DFT results

InSiPS (space group P6_3mc) | r2SCAN+rVV10 | bulk elastic modulus 35 GPa
tetragonal gamma-LiAlO2 | r2SCAN meta-GGA | bulk elastic modulus 101 GPa
Sr2Ru3O8 (space group C2/m) | r2SCAN meta-GGA | bulk elastic modulus 127 GPa
Zn7(CN2)6(OH)F (space group Cm) | r2SCAN+rVV10 | bulk elastic modulus 69 GPa
SbTe2 (space group C2/m) | r2SCAN+rVV10 | bulk elastic modulus 25 GPa
Ba4PdAs2 (space group Cc) | r2SCAN+rVV10 | bulk elastic modulus 32 GPa
KIrO2 (space group P6_3/mmc) | r2SCAN meta-GGA | bulk elastic modulus 134 GPa
Cs3Sb2Br9 (space group P-3m1) | r2SCAN+rVV10 | bulk elastic modulus 16 GPa; vs experimental value: bulk modulus = 13.1 GPa (trigonal layered halide perovskite, powder, high-pressure synchrotron XRD)
SnTe2 (space group P-3m1) | r2SCAN+rVV10 | bulk elastic modulus 22 GPa
K3V5O14 (space group P-1) | r2SCAN+rVV10 | bulk elastic modulus 26 GPa
Y3Ag3Sb4 (space group I-43d) | r2SCAN+rVV10 | bulk elastic modulus 78 GPa
CH2O2F2·HF (space group P-1) | r2SCAN+rVV10 | bulk elastic modulus 16 GPa
Ca2Si (space group Fm-3m) | r2SCAN meta-GGA | bulk elastic modulus 39 GPa
MgInN2 (space group I-42d) | r2SCAN+rVV10 | bulk elastic modulus 112 GPa
BeCdSn2P4 (space group I-4) | r2SCAN meta-GGA | bulk elastic modulus 72 GPa
Y3PS3 (space group R3c) | r2SCAN meta-GGA | bulk elastic modulus 72 GPa